{"formula": "Ba2ZrTiO6", "sg": "Fm-3m", "xc": "hybrid DFT (HSE06)", "calculated widest band gap in the vicinity of the Fermi level [eV]": 3.910, "calculated HOMO-LUMO energy gap ΔEHL [eV]": 3.910, "experiment": "Ba2ZrTiO6 (alloy, Pm-3m): band gap = 3.3 eV (diffuse reflectance)"}
{"formula": "Cr2S3", "sg": "R-3", "xc": "PBE0", "calculated widest band gap in the vicinity of the Fermi level [eV]": 1.989, "calculated HOMO-LUMO energy gap ΔEHL [eV]": 1.989, "highest spin magnetic moment among all atomic sites [μ_B]": 2.881, "experiment": "band gap = 0.98 eV (powder, UV-Vis absorption), ordered moment = 1.82 μB (β, for Cr, 4.2 K, Cr III site)"}
{"formula": "In3PAsSb", "sg": "Cm", "case": "neutral indium vacancy (next to 2 As, 1 P and 1 Sb), 36-atom supercell", "xc": "DFT (r2SCAN)", "calculated widest band gap in the vicinity of the Fermi level [eV]": 0.233, "calculated HOMO-LUMO energy gap ΔEHL [eV]": 0.000}
{"formula": "Nb4Co4Sn3Pb", "sg": "P-43m", "xc": "DFT (LDA)", "calculated widest band gap in the vicinity of the Fermi level [eV]": 0.948, "calculated HOMO-LUMO energy gap ΔEHL [eV]": 0.948}
{"formula": "Zn2SnGeO6", "sg": "R3", "xc": "HSE06@PBE", "calculated widest band gap in the vicinity of the Fermi level [eV]": 2.906, "calculated HOMO-LUMO energy gap ΔEHL [eV]": 2.906}
{"formula": "vacancy-ordered double perovskite Cs2PtBr6", "sg": "Fm-3m", "xc": "hybrid DFT (HSE06)", "calculated widest band gap in the vicinity of the Fermi level [eV]": 2.399, "calculated HOMO-LUMO energy gap ΔEHL [eV]": 2.399, "experiment": "optical gap = 1.88 eV (powder)"}
{"formula": "pyrite FeS2", "sg": "Pa-3", "xc": "DFT (LDA)", "calculated widest band gap in the vicinity of the Fermi level [eV]": 0.568, "calculated HOMO-LUMO energy gap ΔEHL [eV]": 0.568}
{"formula": "4H-SnS2", "sg": "P63mc", "xc": "PBE+D3(BJ)", "calculated widest band gap in the vicinity of the Fermi level [eV]": 1.083, "calculated HOMO-LUMO energy gap ΔEHL [eV]": 1.083, "experiment": "band gap = 2.22 eV (4-layer polytype, optical absorption)"}
{"formula": "In2BAlN4", "sg": "I-4", "case": "indium-site cadmium (site 2 of 2), on 1 of 10 sublattice sites", "xc": "DFT-PBEsol", "remark": "doubtful: the moment doesn't fit the electron count, so bands are partly filled on this k-mesh", "calculated widest band gap in the vicinity of the Fermi level [eV]": 1.106, "calculated HOMO-LUMO energy gap ΔEHL [eV]": 0.000}
{"formula": "MgZnTe2", "sg": "R3m", "case": "neutral zinc vacancy (site 1 of 2), 32-atom supercell", "xc": "optB88-vdW", "remark": "doubtful: the moment doesn't fit the electron count, so bands are partly filled on this k-mesh", "calculated widest band gap in the vicinity of the Fermi level [eV]": 1.352, "calculated HOMO-LUMO energy gap ΔEHL [eV]": 0.000}
{"formula": "Al2AsSb", "sg": "P-4m2", "xc": "PBEsol+D3(BJ)", "calculated widest band gap in the vicinity of the Fermi level [eV]": 0.651, "calculated HOMO-LUMO energy gap ΔEHL [eV]": 0.651}
{"formula": "SiGe", "sg": "Cm", "case": "silicon-site phosphorus (site 3 of 5), on 1 of 15 sublattice sites", "xc": "revPBE", "calculated widest band gap in the vicinity of the Fermi level [eV]": 0.543, "calculated HOMO-LUMO energy gap ΔEHL [eV]": 0.000, "experiment": "Si0.5Ge0.5 (alloy, amorphous): optical gap = 1.45 eV (film, hydrogenated a-Si,Ge:H, about 50 at.% Ge, glow discharge, Tauc plot)"}
{"formula": "Ga3AlAs4", "sg": "P3m1", "xc": "hybrid DFT (HSE06)", "calculated widest band gap in the vicinity of the Fermi level [eV]": 1.518, "calculated HOMO-LUMO energy gap ΔEHL [eV]": 1.518, "experiment": "Ga0.75Al0.25As (alloy, F-43m): band gap = 1.81 eV (film, 300 K, direct, reflectivity)"}
{"formula": "HfSn3S8", "sg": "R-3m", "xc": "hybrid DFT (HSE06)", "calculated widest band gap in the vicinity of the Fermi level [eV]": 1.639, "calculated HOMO-LUMO energy gap ΔEHL [eV]": 1.639}
{"formula": "HfZrGe2O8", "sg": "I-4", "case": "oxygen-site phosphorus (site 1 of 2), on 1 of 16 sublattice sites", "xc": "hybrid DFT (HSE06)", "calculated widest band gap in the vicinity of the Fermi level [eV]": 1.236, "calculated HOMO-LUMO energy gap ΔEHL [eV]": 1.033, "cell spin magnetic moment [μ_B]": 1, "highest spin magnetic moment among all atomic sites [μ_B]": 0.124}
{"formula": "SiO2", "sg": "I41/amd", "case": "neutral oxygen vacancy, 30-atom supercell", "xc": "HSE06@PBE", "calculated widest band gap in the vicinity of the Fermi level [eV]": 4.663, "calculated HOMO-LUMO energy gap ΔEHL [eV]": 4.663, "experiment": "undoped SiO2 (amorphous, fused silica): band gap = 9.0 eV (298 K)"}